Simulation summary

Ca3MgZn2N2As2 (space group Pm) (on the lattice of Ca3CdZn2N2As2) was studied in DFT-HSE06, where its calculated energy gap equals 1.21 eV. In2Se (space group Pnnm) was studied in SevenNet-0 (machine-learned potential), where its volume equals 29.9 Å³/atom. Within DFT-HSE06, CaFeCoC$_{2}$ (space group #119) (remark: without LO-TO splitting) is found to have a highest phonon wavenumber at q = 0 (without LO–TO splitting) of 650 cm-1. A15 V$_{3}$Al was studied in LDA (VWN), where its calculated energy gap equals 0.00 eV. Experiment gives it a band gap of 0 eV (A15, a metal, no gap). Cu$_{2}$SiSe$_{3}$ (space group #9) was studied in r2SCANh, where its calculated energy gap equals 1.40 eV. Sc$_{4}$In$_{3}$Se (space group #65) was studied in DFT-r2SCAN, where its calculated energy gap equals 0.00 eV. Within DFT-HSE06, NbRuFeIn (space group #216) is found to have a volume of 15.0 Å³/atom. Within vdW-DF3-opt1, Zr2Co2Ag (space group Immm) is found to have a DOS near E$_{F}$ (about ±0.2 eV) of 0.925 states/eV per atom. HfCuPb (space group #62) was studied in MGGAC, where its DOS near E$_{F}$ (about ±0.4 eV) equals 0.489 states/eV per atom. Within GLLB-SC, tin tetrahydride (space group #217) (remark: doubtful) is found to have a m$_{e}$* of 1.84 m_0. cadmium selenide (space group #194) (atoms initially in the NiAs-type arrangement) was studied in DFT (LDA), where its ΔH$_{f}$ equals -0.47 eV atom⁻¹. In experiments on CdSe (P63mc), the formation enthalpy is -144.8 kJ/mol. Within DFT-PBEsol, SrAl$_{2}$TiO$_{6}$ (space group #155) (at the lattice parameters of SrAl$_{2}$ZrO$_{6}$) is found to have a m$_{e}$* of 1.39 m_0. Ta$_{6}$O (space group #12) (9 GPa) was studied in DFT-PBEsol, where its DOS near E$_{F}$ (about ±0.4 eV) equals 0.651 states/eV per atom. RbH$_{2}$I (space group #59) was studied in DSH, where its calculated energy gap equals 7.31 eV. C$_{4}$H$_{6}$I$_{2}$N$_{2}$Zn (space group #63) (0.5 GPa) was studied in DFT (LDA), where its volume equals 14.9 Å³/atom. Experimentally, C4H6I2N2Zn (Cmcm) at ambient pressure has a volume of 17.37 Å³/atom (220 K, diffraction). Within DFT-HSE06, BaMn$_{2}$NP (space group #63) (10 GPa) (remark: not the ground state; doubtful: the result may owe much to the strain of another method's geometry) is found to have a largest local spin magnetic moment μ$_{spin}$ of 3.073 Bohr magnetons. Within r2SCAN+D3(BJ), sulphur (space group #15) (6 GPa) is found to have a volume of 20.0 Å³/atom. In experiments on S (Fddd) at ambient pressure, the volume is 25.76 Å³/atom (298 K, diffraction). Sc4ZrAg (space group P4/mmm) was studied in DFT-PBEsol, where its volume equals 22.0 Å³/atom. CsNaVF$_{2}$Br$_{4}$ (space group #119) was studied in DFT-r2SCAN, where its calculated energy gap equals 1.18 eV. MnBAsO (space group Pmc21) (at 3 GPa) was studied in DFT-HSE06, where its total magnetic moment per atom equals 0.04 Bohr magnetons per atom. Within SOGGA11, Cd$_{3}$Hg$_{2}$S$_{3}$Te$_{2}$ (space group #119) (uniaxially strained by +1.2% along [001]) is found to have a calculated direct band gap of 0.774 eV. FeB-type titanium monosilicide (space group #62) ([010]–[001] shear strain: +1.5%) was studied in DFT-r2SCAN, where its mean NN distance equals 2.470 Å, its shortest Ti nearest-neighbour distance equals 2.562 Å and its maximum distance from Ti to its first-shell neighbors equals 2.753 Å. Pb2HFBr2 (space group P-4m2) was studied in HSE06+BSE, where its binding energy E$_{bind}$ of the lowest momentum-direct exciton equals 0.343 eV, its optical gap (lowest bright exciton) equals 3.042 eV and its refractive index at 589 nm including excitonic effects equals 2.814. Within DFT-r2SCAN, Ni$_{3}$AuIn$_{2}$ (space group #191) ((0001) biaxial strain, ε = -1.6%) is found to have a relative change in the (0001) interplanar spacing of 1.103 %. Within MS-B86bl, RuO3 (space group R-3c) is found to have a DOS near E$_{F}$ (about ±0.4 eV) of 0.708 states/eV per atom. Within DFT (LDA), C$_{14}$H$_{12}$F$_{12}$I$_{2}$N$_{2}$ (space group #2) (4 GPa) is found to have a m$_{e}$* of 1.13 m_0. SrCu4Sn2 (space group I4/mcm) was studied in HISS, where its volume equals 18.8 Å³/atom. Within DFT (LDA), Hf3PtS8 (space group P-3m1) is found to have a calculated energy gap of 0.66 eV. Within SevenNet-l3i5 (machine-learned potential), CeZrSbO$_{6}$ (space group #149) is found to have a ΔH$_{f}$ of -2.58 eV atom⁻¹. Within rVV10, Fe7Pd (space group Pmmm) is found to have a B$_{0}$ of 162 GPa. Within DFT-PBEsol, CaSnCl$_{6}$ (space group #149) is found to have a VRH shear modulus G of 11.61 GPa, a VRH Young's modulus of 30.10 GPa, a c$_{11}$ of 36.94 GPa, a c$_{12}$ of 15.31 GPa and a c$_{13}$ of 18.38 GPa. LaYO$_{2}$Te (space group #107) was studied in DFT-PBEsol, where its softest optical mode frequency at q = 0 (negative if unstable) equals 73.88 cm-1, its direction-averaged optical dielectric constant equals 7.231, its directionally averaged long-wavelength refractive index equals 2.689 and its double refraction (n$_{e}$ − n$_{o}$) equals -0.308.